Computed values

With HSE06, we obtain for HfRhZn2 (Cmm2) a computed band gap of 0.0 eV.

With HSE06, we obtain for a Ta2AuAl(110) slab (P4/mmm) (4.0 Å thick layer) a computed band gap of 0.0 eV.

With PBEsol, we obtain for an Au3Ag(0001) slab (P63/mmc) (9.6 Å thick layer) a computed band gap of 0.0 eV.

Calculations on Ca3Ga2O6 (I4/mmm) with HSE12 yield a computed band gap of 3.8 eV.

With HSE06, we obtain for CsLaSnF6 (P321) a computed band gap of 5.6 eV.

With HSE06, we obtain for Mo2W2Cr9 (R3m) a computed band gap of 0.0 eV.

Calculations on the (11-20) surface of CsBiSTe (R3m) (13.0 Å film) with r2SCAN+D4 yield a computed band gap of 1.9 eV.

Calculations on HfNbNiSi2 (C2/m) with PBEsol yield a computed band gap of 0.0 eV.

With PBEsol, we obtain for a (100) slab of ordered Cd0.6Zn0.4S (thickness ≈ 8 Å, indexed as {110} in the underlying cubic cell, Se substituted for the outermost S) a computed band gap of 1.7 eV.

With r2SCAN, we obtain for Co5CuGa4 (P4/mmm) (remark: doubtful) a computed band gap of 0.0 eV.

With PBEsol+DMFT, we obtain for a MnPt3(0001) slab (P63/mmc) (6.7 Å thick layer) a computed band gap of 0.0 eV.

With vdW-DF2, we obtain for a Mg3ZnAl3(10-11) slab (P63/m) (7.7 Å thick layer) a computed band gap of 0.0 eV.

With r2SCAN+SOC, we obtain for the (110) surface of TaW2Mo8 (C2/m) (8.3 Å film) a computed band gap of 0.0 eV.

Calculations on the (10-10) face of alumina (Al2O3) (P63/mmc) (7.8 Å thick layer) with sX-LDA yield a computed band gap of 4.2 eV. As measured, bulk Al2O3 (α (sapphire), R-3c) has a band gap of 8.8 eV.

With M06-2X, we obtain for zinc cyanamide (ZnCN2) (I-42d) a computed band gap of 7.1 eV. In experiments on it, the band gap is 4.32 eV (indirect gap).

Calculations on the (010) surface of SrGa2Al (Pnma) (10.4 Å film) with r2SCAN+D3(BJ) yield a computed band gap of 0.0 eV.

With r2SCAN+D3(BJ), we obtain for the (100) surface of KLi2F3 (I4/mmm) (7.5 Å film) a computed band gap of 7.0 eV.

Calculations on NbMoSe4 (C2/m) with r2SCAN+D3(BJ) yield a computed band gap of 0.0 eV.

Calculations on an AgZn4(110) slab (C2/m) (10.5 Å thick layer) with HSEsol yield a computed band gap of 0.0 eV.

With r2SCAN, we obtain for Hf6ReW2Pt3 (Cmmm) a computed band gap of 0.0 eV.

With PBEsol, we obtain for an YbNiAl(10-10) slab (P-62m) (5.7 Å thick layer) a computed band gap of 0.0 eV.

Calculations on a Ca2LaGa6(10-10) slab (P6/mmm) (19.1 Å thick layer) with HSE06 yield a computed band gap of 0.0 eV.

Calculations on a (110) film of Sc2RuSn (about 9 Å thick (on the ordered crystal's own axes)) with HSE06 yield a computed band gap of 0.0 eV.

With HSE06, we obtain for a V4InAlC2(11-20) slab (P-6m2) (5.9 Å thick layer) a computed band gap of 0.0 eV.